According to SevenNet-0 (machine-learned potential), Mg2Nb2Sc [I4/mmm] has an elastic constant C11 of 100.6 GPa, an elastic constant C12 of 62.77 GPa, an elastic constant C13 of 58.35 GPa, an elastic constant C33 of 108.6 GPa and an elastic constant C44 of 25.36 GPa.

At the HLE16 level, CdHgS2 [P2_1/m] shows a hole mass (harmonic mean over directions) of 0.620 m_e.

According to r2SCAN+D3(BJ), C6H9FO4 [P212121] (at 4 GPa) has a longest distance from H to its first shell of neighbours of 1.092 Å and a change in volume of -15.12 %.

According to HISS, Fe4PdPt3 [C2/m] has a magnetic moment of 1.83 μB/atom.

According to v2-sregTM, Cr3Rh4 [I4/mmm] (+3% biaxial strain in the (001) plane, other dimensions held) has a density of states within about 0.2 eV of the Fermi level of 1.120 states/eV per atom.

According to r2SCAN, Mg2PdAl [P63/mmc] has a volume of 18.0 Å³/atom.

According to HSE06, CrF6Tl [R-3] (+1.5% biaxial strain in the (0001) plane) has a calculated band gap of 3.27 eV.

According to r2SCAN, tetragonal Mg2O4Ti has a volume of 10.7 Å³/atom.

According to PBEsol, Ge4Si [R-3m] (+2% biaxial strain in the (11-20) plane) has an energy relative to the unstrained cell of 8.575 meV/atom and a mean in-plane stress, positive in tension of 3.074 GPa.

At the r2SCAN level, MnFe6Ge6 [P6/mmm] (-1% uniaxial strain along [11-20]) shows a mean transverse strain of 0.225 %.

According to rVV10, C4H5PO4S [P-1] has a bulk modulus of 11 GPa.

At the HSE06+D3(BJ) level, MoW3S3Se5 [P3m1] (remark: doubtful: it includes the strain energy of another functional's geometry) shows a formation energy of -0.76 eV/atom.

According to PBEsol+SOC, Al2Cu3Ni2Ti3 [Pm] has a magnetic moment of 0.10 μB/atom.

At the BEEF-vdW level, CaMgSb [I4/mmm] (-3% uniaxial strain along [001], other dimensions held) shows a density of states within about 0.2 eV of the Fermi level of 0.237 states/eV per atom, an energy relative to the unstrained cell of 7.241 meV/atom and a uniaxial stress, positive in tension of -2.901 GPa.

At the r2SCANh level, zincite (OZn) (-2.4% biaxial strain in the (10-10) plane) shows a calculated smallest direct gap of 2.107 eV. Measurements on unstrained OZn (P63mc) find a band gap of 3.2 eV (300 K).

At the revTPSS level, MgZn5O6 [C222] (+1.6% biaxial strain in the (010) plane, other dimensions held) shows a calculated smallest direct gap of 0.947 eV.

According to LDA, HfS6SnZr [P3m1] has a formation energy of -1.31 eV/atom.

According to rVV10, C3H5N9 [P-1] (at 1.5 GPa) has a volume of 9.0 Å³/atom. As measured, C3H5N9 (P-1) at ambient pressure has a volume of 9.92 Å³/atom (150 K, diffraction).

At the vdW-DF3-opt1 level, PbS2Se2W [P-3m1] shows a density of states within about 0.2 eV of the Fermi level of 0.423 states/eV per atom.

According to MACE-MPA-0 (machine-learned potential), Ca3HfMnO9Ti [P3m1] (remark: without LO-TO splitting) has a highest zone-center phonon of 865 cm-1.

According to HSE06, MnPPd [P-62m] (spins parallel) has a density of states within about 0.2 eV of the Fermi level of 0.202 states/eV per atom, a spin polarisation near the Fermi level of 57.25 % and a largest spin moment on one atom of 3.986 μB.

At the r2SCAN-L level, AsMgPPd5Y [P4mm] shows a density of states within about 0.2 eV of the Fermi level of 0.248 states/eV per atom.

According to PET-MAD-S 1.6 (machine-learned potential), TiNi2Pt [P4/mmm] (-3% biaxial strain in the (001) plane) has an energy relative to the unstrained cell of 25.84 meV/atom and a mean in-plane stress, positive in tension of -11.36 GPa.

According to SOGGA, Ag2Ba2GaPbZn4 [C2] (-0.8% uniaxial strain along [010]) has a density of states within about 0.2 eV of the Fermi level of 0.461 states/eV per atom, an energy relative to the unstrained cell of 0.183 meV/atom and a uniaxial stress, positive in tension of -0.356 GPa.

At the HSE06+D3(BJ) level, LiCuBi2O2S2 [P-4m2] shows a calculated smallest direct gap of 1.764 eV.

At the HSE06 level, LiSb3O4Br2 [Amm2] shows an elastic Debye temperature of 282.0 K.

According to vdW-DF-cx, Al4Ba2Ga3Ge [P-4m2] (+1.5% biaxial strain in the (001) plane) has a density of states within about 0.2 eV of the Fermi level of 0.247 states/eV per atom.

According to r2SCAN, AlN6Sc5 [P4/mmm] has a density of 4.216 g/cm³, a mean distance to the nearest neighbour of 2.155 Å, a lattice constant a of 3.157 Å, a lattice constant c of 13.27 Å and a mean distance from the Al site to its 6 nearest neighbours of 2.173 Å.

At the r2SCAN level, Al2GeO [I-42d] shows a formation energy of -1.03 eV/atom.

At the MACE-MPA-0 (machine-learned potential) level, CoMnZn4 [Immm] shows a bulk modulus of 111 GPa.

According to HSE06, Cu3Ni2 [Immm] (+1% biaxial strain in the (100) plane) (remark: doubtful) has a volume of 11.9 Å³/atom.

At the PBEsol level, LaLuO3 [P3m1] (-0.75% uniaxial strain along [11-20]) (remark: doubtful) shows a hole mass (harmonic mean over directions) of 1.148 m_e.